Simulation summary

At the DFT (PBEsol) level, MgCd2ZnTe4 (Pmm2) (remark: doubtful) shows an average electronic part of the relative permittivity of 7.937 and an orientationally averaged refractive index in the long-wavelength limit of 2.817.
At the DFT (PBEsol) level, trimanganese silicide (Mn₃Si) (Pm3̄n) shows a magnetic moment of 0.40 μB/atom.
In experiments on Mg2SiO4 (Fd-3m), the volume is 9.36 Å³/atom (diffraction). At the optB88-vdW level, magnesium orthosilicate (Mg₂SiO₄) (Fd3̄m) shows an atomic volume of 9.7 Å³ per atom.
According to SCAN, Cd1 Mg1 Te4 Zn2 (I4̄) (remark: doubtful: it includes the strain energy of another functional's geometry) has a MgZnTe₂–CdZnTe₂ mixing energy (I4̄2d endmembers as reference) of 0.134 meV per atom.
According to GFN1-xTB (tight binding), wurtzite indium nitride (-1.5% uniaxial strain along [1-100]) has an energy relative to the unstrained structure of 1.036 meV per atom and a σ_uniaxial (tensile > 0) of -1.265 GPa.
At the rev-vdW-DF2 level, Co1 N2 S2 Si2 (C2/m) (at 2 GPa) shows a magnetic moment of 0.14 μB/atom.
Measurements on unstrained BiFeO3 (rhombohedrally distorted perovskite, R3c) find an ordered moment of 4.11 μB (single crystal, for Fe). According to mBJ, rhombohedral bismuth ferrite (R3c) (-1.5% uniaxial strain along [0001], other dimensions held) has a maximum site-projected spin moment of 3.999 μB.
At the DFT (PBEsol) level, Al1 Cd2 Li1 Se4 (I4̄) (at 2 GPa) shows a total (electronic + ionic) dielectric constant of 9.0.